We ran PBEsol on orthorhombic rubidium metaarsenite (Pbcm) and found that its volume is 19.7 Å³ per atom. When it is measured, the volume is 19.13 Å³/atom (diffraction).

When trigonal TiSn$_{2}$SiO$_{8}$ (P3m1) is calculated with PBEsol, the volume is 24.3 Å³ per atom.

When Ruddlesden-Popper barium orthostannate (I4/mmm) is calculated with PBEsol, the volume is 16.4 Å³ per atom. Experiment gives it a volume of 16.17 Å³/atom (diffraction).

We ran r2SCAN on AlB2-type hafnium diboride (P6/mmm) and found that its volume is 9.9 Å³ per atom. As measured, it has a volume of 9.90 Å³/atom (diffraction).

When cubic strontium titanate (Pm$\bar{3}$m) is calculated with PBE, the volume is 12.3 Å³ per atom. Experimentally, SrTiO3 (Pm-3m) has a volume of 11.91 Å³/atom (diffraction).

We ran PET-OMat-S (machine-learned potential) on monoclinic ordered InP$_{0.25}$Sb$_{0.5}$As$_{0.25}$ (Pm) and found that its volume is 32.0 Å³ per atom.

When YInN2 (I41/amd) is calculated with PBEsol, the volume is 13.4 Å³ per atom.

We ran PET-MAD-S 1.6 (machine-learned potential) on monoclinic Ta$_{3}$GeSi$_{5}$ (C2) and found that its volume is 14.5 Å³ per atom.

We ran r2SCAN on orthorhombic C1 N2 Ta2 W1 (Amm2, no. 38) and found that its volume is 10.7 Å³ per atom.

When chalcopyrite zinc tin antimonide is calculated with PET-OMAD-S (machine-learned potential), the volume is 30.9 Å³ per atom.

We ran PET-MAD-S 1.6 (machine-learned potential) on HfSi2N4 (I-42d) and found that its volume is 10.4 Å³ per atom.

We ran SevenNet-l3i5 (machine-learned potential) on tetragonal ordered Hf$_{0.5}$Zr$_{0.5}$N (P4/mmm) and found that its volume is 12.0 Å³ per atom.

We ran MACE-MPA-0 (machine-learned potential) on half-Heusler LiMgP (F-43m) and found that its volume is 17.9 Å³ per atom.

When monoclinic TiSn$_{3}$S$_{4}$Te$_{3}$Se (Cm) is calculated with r2SCAN, the volume is 27.1 Å³ per atom.

We ran LDA on orthorhombic PtNiSi$_{2}$ (Pmc2$_{1}$) and found that its volume is 13.1 Å³ per atom.

We ran MACE-MPA-0 (machine-learned potential) on monoclinic ordered SrHf$_{0.5}$Zr$_{0.5}$O$_{3}$ (C2/m) and found that its volume is 14.2 Å³ per atom.

We ran PET-OMAD-S (machine-learned potential) on hexagonal CaCdPb (P$\bar{6}$2m) and found that its volume is 26.9 Å³ per atom.

When rhombohedral WMoN (R3m) is calculated with MACE-MPA-0 (machine-learned potential), the volume is 11.9 Å³ per atom.

When orthorhombic TiNbMn$_{3}$Fe (Cmc2$_{1}$) is calculated with LDA, the volume is 12.0 Å³ per atom.

We ran PET-MAD-S 1.6 (machine-learned potential) on Tl2SrPbI6 (C2/m) and found that its volume is 43.0 Å³ per atom.

We ran PBE on orthorhombic Hf1 Ti2 Y1 (Pmm2, no. 25) and found that its volume is 22.2 Å³ per atom.

We ran PET-OMat-S (machine-learned potential) on zinc-blende Sn$_{0.5}$Si$_{0.5}$ and found that its volume is 28.0 Å³ per atom.

We ran PBEsol on B20 nickel monosilicide and found that its volume is 11.2 Å³ per atom. In the lab, NiSi (Pnma) shows a volume of 12.15 Å³/atom (diffraction).

When orthorhombic HfNiSi$_{2}$ (Pmn2$_{1}$) is calculated with SevenNet-0 (machine-learned potential), the volume is 14.1 Å³ per atom.